- SnGeSi6 (P-42m, #111), external pressure of 2 GPa: DFT (PBE) a-axis length 5.599 Å, lattice parameter c 5.605 Å, D_calc 3.401 g cm⁻³, average distance from each atom to its closest neighbor 2.402 Å, shortest Sn–neighbor distance in the first coordination shell 2.533 Å, longest Sn–neighbour distance in the first coordination sphere 2.533 Å
- RhCo (P6_3/mmc, #194): WC density of electronic states g(E) within roughly 0.4 eV on either side of the Fermi level 1.347 states/eV per atom, spin polarisation in the vicinity of the Fermi level -19.07 %, largest local magnetic moment (spin contribution) 1.840 Bohr magnetons
- face-centered cubic platinum: GFN1-xTB (tight binding) volume per atom 17.3 A^3/atom; vs lab value: volume = 15.09 Å³/atom (diffraction)
- Mo4S3Te5 (Pm, #6), biaxially strained by -1.5% in the (001) plane: DFT-LDA calculated band gap Eg 0.57 eV